First-principles data

* In2VSe4 (P-3m1): r2SCAN+rVV10 formation enthalpy -0.79 eV/atom
* Li2SrSnTe4 (I-42m): r2SCAN+rVV10 crystallographic density Dx 4.79 g/cm^3, decomposition energy (negative if stable) 21 meV atom⁻¹, atomisation energy per atom 3.34 eV/atom
* KSc2F7 (Cmmm): r²SCAN G 38 GPa, E 99 GPa
* C15 LaOs2, (311) facet: r²SCAN surface energy σ 1.57 J m-2
* Heusler Co2NbGa: r²SCAN magnetic moment per atom 0.50 Bohr magnetons per atom; vs expt.: saturation moment per atom 0.3475 μB
* KMgBr3 (Pnma): r²SCAN K0 21 GPa
* wurtzite LiBr (P63mc): r2SCAN+rVV10, without spin-orbit coupling, over all directions electron effective mass m* 0.42 m₀
* Co25Al4 (I-43m), (100) facet: r²SCAN surface energy σ 2.21 J m-2
* K2CeMnO4 (P2/m): r2SCAN+U K0 84 GPa
* KNaSO4 (P3m1): r²SCAN G 21 GPa, E 53 GPa
* LaCeN2 (R-3m): r²SCAN K0 120 GPa
* Mn10Ge3Si3 (P-62m): PBEsol+DMFT at 600 K with a fixed double counting, paramagnetic DMFT gap in the paramagnetic phase 0.0 eV, largest single-axis instantaneous local moment from dynamical mean-field theory 3.26 μ_B, largest screened local moment along one axis from paramagnetic DMFT 2.96 μ_B
* Sc2SiSe (I41/amd): r2SCAN+rVV10 K0 84 GPa
* B2 TiOs: the RPA on formation and cohesion (on r2SCAN's orbitals) RPA cohesive energy 7.35 eV/atom
* TaCo2B (Pnma): r²SCAN G 135 GPa, E 350 GPa
* Bi3Se2S2 (C2/m), (110) surface: r2SCAN+rVV10 ionization potential 4.77 eV
* L10 MnIr (P4/mmm): r²SCAN largest atom-resolved magnetic moment 3.42 μ_B, volume magnetization μ0M 0.00 T, magnitude of the spin polarisation of the Fermi-level density of states 0.00 %, ferromagnetic stabilization energy relative to the lowest competing magnetic order -185 meV per magnetic atom
* Pt2Sc2O7 (Fd-3m): r²SCAN mean linear thermal expansion coefficient at 300 K within the full quasi-harmonic approximation (r2SCAN) 7.6 ×10⁻⁶ K⁻¹, r²SCAN fraction of the positive part of CTE(300 K) compensated by modes with γi < 0 0.00 %
* CoO2 (C2/m): r2SCAN+U+rVV10 magnetic moment per atom 0.00 Bohr magnetons per atom
* Mn2CoSn (Imm2), (010) facet: r²SCAN electron work function 4.40 eV
* L12 scandium trialuminide, (221) facet: r²SCAN electron work function 4.04 eV
* Mn5Ni8Sn3 (R-3m), (11-20) facet: r²SCAN surface energy σ 1.45 J m-2
* CaIn (I4/mmm): r²SCAN magnetic moment per atom 0.00 Bohr magnetons per atom
* β-Zr2N2S: r²SCAN formation enthalpy -1.98 eV/atom